Q: What does r2SCAN+rVV10 give for Na$_3$C$_4$S (P3m1, no. 156)?
A: The net spin moment is 0.0 μB/atom.

Task: estimate the r²SCAN result for ordered Mg$_{0.25}$Zn$_{0.75}$Sb (P2$_1$, no. 4).
Answer: B$_0$ 51 GPa

In experiments on NdPO4 (P21/c), the shear modulus is 63 GPa (polycrystal) and the Young's modulus is 157 GPa (polycrystal).
Task: estimate the r2SCAN+rVV10 result for xenotime-type neodymium(III) phosphate.
Answer: shear modulus G 48 GPa and modulus of elasticity in tension 129 GPa

When YBiTe3 (Bi2Te2S type, R-3m) is measured, the density is 6.78 g/cm³ (directly measured density).
Q: What does r2SCAN+rVV10 give for YBiTe$_3$ (R-3m, no. 166)?
A: The theoretical density is 6.47 g/cm³, the energy relative to competing phases is 37 meV atom⁻¹ and the cohesion energy is 3.82 eV/atom.

Q: What does r2SCAN with the gap of HSE06, with independent particles give for AlSi$_4$C$_4$N (Cmc2$_1$, no. 36)?
A: The maximum principal long-wavelength index of refraction is 2.45 and the effective single-oscillator energy is 8.4 eV.

Task: estimate the r2SCAN+rVV10 result for a (101)-oriented surface of AgMgAuSiTe$_4$ (I-4, no. 82).
Answer: E$_{surf}$ 0.3 J m⁻²

Q: What does r2SCANh give for NaLiMg(O2)2 (Imma)?
A: The net spin moment is 0.0 μB/atom.

Task: estimate the Boltzmann equation in r2SCAN+rVV10 result for Ag4Bi2O5 (Pnna) (temperature: 300).
Answer: r2SCAN BTE lattice thermal conductivity at 300 K, averaged over x, y and z 0.98 W m⁻¹ K⁻¹, lattice thermal conductivity along the least conductive direction at 300 K (BTE, r2SCAN) 0.84 W m⁻¹ K⁻¹, ratio of maximum to minimum directional lattice thermal conductivity at 300 K from the Boltzmann transport equation with the r2SCAN functional 1.43, mean fractional phonon linewidth ⟨Γ/ω⟩ at T = 300 K from vdW-corrected r²SCAN 5.6 % and off-diagonal share of the phonon thermal conductivity at 300 K (r2SCAN including dispersion interactions) 41 %

Task: estimate the r²SCAN result for a (010)-oriented surface of wurtzite-stannite Cu$_2$HgSiSe$_4$.
Answer: E$_{surf}$ 0.2 J m⁻²

Task: estimate the r²SCAN result for Co$_4$NiBe$_3$GeSi (R3m, no. 160).
Answer: shear modulus G 116 GPa and modulus of elasticity in tension 293 GPa

Q: What does r²SCAN give for LiAg$_2$SbS$_4$ (Pmn2$_1$, no. 31)?
A: The atomic volume is 24 Å3/atom.

Task: estimate the r²SCAN result for a (107)-oriented surface of WMo$_2$Tc$_3$Al (P4/nmm, no. 129).
Answer: E$_{vac}$ − E$_F$ 4.7 eV

Task: estimate the HSE06+D3 result for TlBiTeSe (R3m).
Answer: energy relative to competing phases 4 meV atom⁻¹

Task: estimate the r2SCAN+rVV10 result for VO2F (Pnma).
Answer: net spin moment 0.0 μB/atom

Q: What does DD-r2SCANH with spin-orbit coupling give for LiBa$_3$Nb$_2$O$_5$(BO$_3$)$_2$F (Amm2, no. 38)?
A: The lowest direct band-to-band transition energy minus band gap in DD-r2SCANH is 0.05 eV.

Task: estimate the r²SCAN result for Bi2Ta3S6 (P63/mcm).
Answer: net spin moment 0.0 μB/atom

Measurements on Bi2O3 (P-421c) find a density of 9.14 g/cm³ (β, tetragonal).
Q: What does PBEsol give for tetragonal beta-bismuth sesquioxide?
A: The theoretical density is 9.18 g/cm³ and the energy relative to competing phases is 25 meV atom⁻¹.

Task: estimate the r²SCAN result for TlCuTiS$_3$ (Cmcm, no. 63).
Answer: atomic volume 20 Å3/atom

Experiment gives GaSb (F-43m) a bulk modulus of 56.4 GPa (at 298 K, from ultrasonic wave velocities).
Q: What does r²SCAN give for gallium(III) antimonide?
A: The B$_0$ is 53 GPa.

Task: estimate the r²SCAN result for ordered ScSe$_{0.75}$S$_{0.25}$ (P-3m1, no. 164).
Answer: atomic volume 20 Å3/atom

Experimentally, FeAsSe (P21/c) has a band gap of 0.6 eV (arsenopyrite type, ceramic, thermal gap, from resistivity at 600-900 K, resistivity vs temperature).
Task: estimate the HSE06 result for arsenopyrite-type FeAsSe.
Answer: calculated direct band gap 1.30 eV

Task: estimate the r2SCAN+D4 result for Ga$_4$O$_3$(AsO$_4$)$_2$ (P1, no. 1).
Answer: B$_0$ 32 GPa

Q: What does r²SCAN give for HfMo$_6$S$_8$ (P1, no. 1)?
A: The B$_0$ is 97 GPa.

Q: What does DD-r2SCANH with spin-orbit coupling give for monoclinic ZrO2 (P21/c)?
A: The lowest direct band-to-band transition energy minus band gap in DD-r2SCANH is 0.05 eV.